DFT results

PBEsol gives the point defect N_S (next to 1 Ca and 5 Sr) in Sr3CaS4 (Cmmm, No. 65) (1 of 16 replaced) (remark: doubtful: two programs disagree under PBEsol) a largest single-site spin moment (m_max) of 0.818 μB.

vdW-DF2 gives the (110) surface of VTaNbC3 (I4mm) (8.7 Å film) a WF of 4.1 eV.

rVV10 predicts that TaPdTe2 (P21/c) (remark: without LO-TO splitting) has a highest-frequency Γ mode without LO–TO splitting of 223 cm⁻¹.

PBEsol gives a V3Mo3Sb2(10-10) slab (R32, No. 155) (8.1-Å-thick slab) a γ_surf of 2.3 J m-2.

PET-OMAD-S (machine-learned potential) predicts that the (001) surface of ZrTiSi (I4/mmm) (22.0 Å film) has a γ_surf of 1.5 J m-2.

HSE06 gives the neutral point defect In_Hf in Hf2Zr2Co2In5 (P2/m, No. 10) (33-site supercell, all Δμ = 0 relative to the elemental phases) (remark: doubtful: it includes the strain energy of another functional's geometry) an E_f of 1.4 eV.

LDA gives ZrFeNiSi2 (I-4m2, No. 119) (remark: doubtful: it includes the strain energy of another functional's geometry) a ΔEf of -0.8 eV/atom.

r²SCAN gives a Rb2RhF6(11-20) slab (P-3m1, No. 164) (8.8-Å-thick slab) a net spin moment of 0.1 Bohr magnetons per atom.

PBEsol gives La2NiTiO6 (P21/c, No. 14) a lowest zone-center optical phonon frequency (negative if imaginary) of 79.12 cm⁻¹.

r2SCAN+SOC gives the neutral point defect V_Ba (next to 8 Ba) in Ba5Sr4 (I4/mmm, No. 139) (27-atom host supercell, Ba-rich regime) (remark: doubtful: it includes the strain energy of another functional's geometry) an E_f of 1.0 eV.

PBEsol predicts that Ag2HgSiOTe3 (Cm, No. 8) has a cell volume per atom of 27 Å^3/atom.

HSE06 gives the neutral point defect V_As (next to 2 Ga and 2 In) in In2Ga3PAs4 (Cm, No. 8) (30-site supercell, all Δμ = 0 relative to the elemental phases) (remark: doubtful: it includes the strain energy of another functional's geometry) an E_f of 3.0 eV.

mBEEF predicts that BaAg2 (P6/mmm) (remark: doubtful: it includes the strain energy of another functional's geometry) has a ΔEf of -0.4 eV/atom.

rev-vdW-DF2 gives Sb2SeTe2 (C2/m) a cell volume per atom of 31 Å^3/atom. In experiments on Sb2SeTe2 (R-3m), the volume is 30.32 Å³/atom (302 K, diffraction).

PBEsol predicts that Rb4Zn2PbSn (Amm2, No. 38) has a ΔEf of -0.1 eV/atom.

r²SCAN gives the (10-10) surface of Ti3Al (P63/mmc) (19.7 Å film) an average nearest-neighbour interatomic distance of 2.785 angstrom, an extent of the slab's atomic coordinates along the surface normal of 18.04 angstrom and a shortest interatomic distance of 2.717 angstrom.

HSE06 predicts that the point defect C_N (next to 2 Hf and 4 Ti) in Hf3TiN4 (P4/mmm, No. 123) (1 of 16 replaced) has an energy of substitution of 0.9 eV.

HLE17 gives an AgBiF4(100) slab (I41md, No. 109) (11.5-Å-thick slab) an E_vac − E_VBM of 7.9 eV.

BEEF-vdW gives the neutral point defect V_La in LaZnAl2Si (I4mm, No. 107) (25 atoms per supercell) an electronic DOS in a window of about ±0.4 eV centered on the Fermi energy of 0.431 states/eV per atom.

r2SCAN+SOC gives the (111) surface of Ra2Sn (Fm-3m) (19.6 Å film) a γ_surf of 0.3 J m-2.

PBEsol predicts that Ba2TiMnSe6 (P-3m1) (remark: not the ground state) has an a of 6.909 angstrom, a c-axis lattice parameter of 5.844 angstrom, a ρ of 5.851 g/cm3, an average nearest-neighbour interatomic distance of 2.655 angstrom and a shortest interatomic distance of 2.455 angstrom.

HSE06 gives BaTlSb (P63mc, No. 186) an a of 4.910 angstrom, a c-axis lattice parameter of 11.19 angstrom, a ρ of 6.589 g/cm3, an average nearest-neighbour interatomic distance of 3.236 angstrom and a shortest interatomic distance of 3.137 angstrom.

MS-B86bl predicts that a two-dimensional crystal of Ag2TcBr6 (R-3, No. 148) (thickness 1 layer) has a calculated band-gap energy of 0.0 eV.

r2SCAN+SOC predicts that Au substituting for Pd in La2Ir3PdAl4 (P-4m2) (1 in 4) has an electronic DOS in a window of about ±0.4 eV centered on the Fermi energy of 0.613 states/eV per atom.

optB88-vdW gives a LaIr4Ge6(001) slab (I-42m, No. 121) (13.4-Å-thick slab) a calculated band-gap energy of 0.0 eV.

HSE06+D3(BJ) predicts that the neutral point defect Te_Se (site 2 of 2) in PtSeTe (C2/m, No. 12) (36 atoms per supercell) has an electronic DOS in a window of about ±0.4 eV centered on the Fermi energy of 0.242 states/eV per atom.

MACE-MPA-0 (machine-learned potential) gives Ga2Ge2O7 (P21/c, No. 14) a ΔEf of -1.9 eV/atom.

r²SCAN gives Cr substituting for Fe in hexagonal FeGe (P6/mmm) (1 in 18) an electronic DOS in a window of about ±0.4 eV centered on the Fermi energy of 0.546 states/eV per atom, a spin polarisation near the Fermi level of -5.74 % and a largest single-site spin moment (m_max) of 2.498 μB.

r2SCAN+SOC predicts that the neutral point defect K_i in K8Na3Tl13 (R-3m, No. 166) (24-site supercell, all Δμ = 0 relative to the elemental phases) (remark: doubtful: it includes the strain energy of another functional's geometry) has an E_f of 0.9 eV.

WC predicts that the point defect Hf_Ca in calcium tungstate (I41/a, No. 88) (with 25% hafnium) (remark: doubtful: the moment doesn't fit the electron count, so bands are partly filled on this k-mesh) has a cell spin magnetic moment of 1.11 μB and a largest single-site spin moment (m_max) of 0.717 μB.

r2SCAN+SOC gives the neutral point defect Ru_Al (site 1 of 2) in TiRu5Al4 (P4/mmm, No. 123) (40 atoms per supercell) an electronic DOS in a window of about ±0.4 eV centered on the Fermi energy of 0.631 states/eV per atom.

HISS gives the neutral point defect V_Si in Ti2NbSi2 (P4/mbm, No. 127) (30 atoms per supercell) an electronic DOS in a window of about ±0.4 eV centered on the Fermi energy of 0.416 states/eV per atom.